Simulation summary

## ZrNbCN (R3m, rhombohedral)
PET-OMat-S (machine-learned potential) results
volume: 11.9 Å³ per atom

## TiTaCo₆ (P4/mmm, tetragonal)
SevenNet-l3i5 (machine-learned potential) results
volume: 11.9 Å³ per atom

## Ti₃VO₈ (C222, orthorhombic), uniaxial strain ε = -3% along [100]
PBEsol results
volume: 11.2 Å³ per atom

## fcc Ta
MS2 results
volume: 18.2 Å³ per atom
measured: Ta (P-421m): volume = 18.41 Å³/atom (diffraction)

## AlCd₂InO₅ (P6₃/mmc, hexagonal)
r2SCAN results
volume: 13.7 Å³ per atom

## Au2In (I4/mmm)
LAK results
volume: 21.5 Å³ per atom

## Pb₃Hf₂SnO₉ (Cm, monoclinic)
r2SCAN results
volume: 14.1 Å³ per atom

## MgZn₅O₆ (R3, rhombohedral), (10-10) in-plane biaxial strain of -1.5%
rigid-ion Morse (force field) results
volume: 11.6 Å³ per atom

## Ba2ZrPbO6 (P4/mmm), -2% uniaxial strain along [110]
PBEsol results
volume: 15.0 Å³ per atom

## TiSeTe (P-3m1), -1% biaxial strain in the (0001) plane
LDA results
volume: 23.4 Å³ per atom

## NaSr3BiO6 (R-3c), +2.4% uniaxial strain along [1-100]
MACE-MPA-0 (machine-learned potential) results
volume: 16.1 Å³ per atom

## SrFe2P4O14 (P-1), spins ferromagnetic
PBE results
volume: 12.9 Å³ per atom
measured: SrFe2P4O14 (P-1): volume = 12.15 Å³/atom (298 K, diffraction)